Task: estimate the r2SCANh result for chalcopyrite BeSiAs₂.
Answer: formation energy from the elements -0.31 eV/atom

Q: What does optB86b-vdW give for laitakarite (Bi₄Se₃)?
A: The formation energy from the elements is -0.27 eV/atom.

Q: What does DFT-HSE06 give for dolomite-type BaTi(BO3)2 in R-3?
A: The formation energy from the elements is -2.94 eV/atom.

Task: estimate the DFT-r2SCAN result for Ti6Ga2O in Fm-3m.
Answer: formation energy from the elements -0.95 eV/atom

Q: What does r2SCAN+rVV10 give for Ca5CrN5 in C2/m?
A: The formation energy from the elements is -1.12 eV/atom.

Task: estimate the DFT-r2SCAN result for SrTa7O9 in P4/mmm.
Answer: formation energy from the elements -2.48 eV/atom

Task: estimate the DFT-r2SCAN result for CdAs₂ in I4₁22, no. 98.
Answer: formation energy from the elements -0.15 eV/atom
As measured, it has a formation enthalpy of -18 kJ/mol, or -0.0622 eV/atom.

Task: estimate the r2SCAN+U result for V₁₃BaO₁₈ in P1̄, no. 2.
Answer: formation energy from the elements -2.48 eV/atom

Q: What does r2SCAN0 give for mullite-type Al₄Bi₂O₉?
A: The formation energy from the elements is -2.68 eV/atom.

Task: estimate the r2SCAN+rVV10 result for Bi₃AsTe₂ in C2/c, no. 15.
Answer: formation energy from the elements -0.05 eV/atom

Q: What does DFT-r2SCAN give for AlSc₃C₄ in Immm, no. 71?
A: The formation energy from the elements is -0.56 eV/atom.

Task: estimate the DFT-HSE06 result for rutile TiO2 in P42/mnm.
Answer: formation energy from the elements -3.18 eV/atom
In the lab, TiO2 (P42/mnm) shows a formation enthalpy of -943.9 kJ/mol (298 K, CODATA review of thermochemical data).

Q: What does DFT-r2SCAN give for Ti₄O₅ in P4/n, no. 85?
A: The formation energy from the elements is -2.95 eV/atom.

Q: What does DFT-r2SCAN give for V₅C₂ in P1̄, no. 2?
A: The formation energy from the elements is -0.44 eV/atom.

Task: estimate the DFT-r2SCAN result for CdSmCsSe₃ in Cmcm, no. 63.
Answer: formation energy from the elements -1.62 eV/atom

Task: estimate the r2SCANh result for α-ZnP₂O₆.
Answer: formation energy from the elements -2.25 eV/atom
In the lab, ZnP2O6 (phase not stated) shows a formation enthalpy of -497.9 kcal/mol (single crystal, 298.15 K).

Task: estimate the DFT-HSE06 result for V₄Mg₂O₉ in C2/c, no. 15.
Answer: formation energy from the elements -2.71 eV/atom

Q: What does DFT-r2SCAN give for AlGaO₃ in R32, no. 155?
A: The formation energy from the elements is -2.68 eV/atom.

Task: estimate the DFT-r2SCAN result for AgCuTiTe3 in C2/m.
Answer: formation energy from the elements -0.45 eV/atom

Q: What does DFT-r2SCAN give for inverse spinel MgGa2O4 in Imma?
A: The formation energy from the elements is -2.38 eV/atom.

Task: estimate the DFT-HSE06 result for ordered Ga₀.₅Al₀.₅Te in P6̄m2, no. 187.
Answer: formation energy from the elements -0.48 eV/atom

Task: estimate the DFT-r2SCAN result for Cu₂IrHf₃ in P3̄m1, no. 164.
Answer: formation energy from the elements -0.50 eV/atom

Q: What does DFT-r2SCAN give for Y3WO7 in C2221?
A: The formation energy from the elements is -3.40 eV/atom.

Q: What does r2SCAN+U+rVV10 give for Mo₃Ga₂O₁₂ in Pbcn, no. 60?
A: The formation energy from the elements is -1.94 eV/atom.

Q: What does r2SCAN+U give for Cu₂Ba₃O₅ in Immm, no. 71?
A: The formation energy from the elements is -2.09 eV/atom.

Q: What does DFT-r2SCAN give for zinc blende MgTe?
A: The formation energy from the elements is -1.06 eV/atom.
Experimentally, MgTe (wurtzite (B4), P63mc) has a formation enthalpy of -208 kJ/mol (298 K).

Q: What does HSE06+D3 give for ordered As₂Te₁.₅S₁.₅ in Pmc2₁, no. 26?
A: The formation energy from the elements is 0.01 eV/atom.

Q: What does vdW-DF-cx give for Y₂SeS₂ in Immm, no. 71?
A: The formation energy from the elements is -2.10 eV/atom.

Q: What does DFT-r2SCAN give for Zn₂PI in Pna2₁, no. 33?
A: The formation energy from the elements is -0.45 eV/atom.

Q: What does DFT-r2SCAN give for Rh2ZrSi in Pnma?
A: The formation energy from the elements is -1.04 eV/atom.

Q: What does r2SCAN+rVV10 give for SnCdCu₂Te₃S in Cm, no. 8?
A: The formation energy from the elements is -0.29 eV/atom.

Task: estimate the r2SCAN+rVV10 result for C14 Ir₂Mg.
Answer: formation energy from the elements -0.27 eV/atom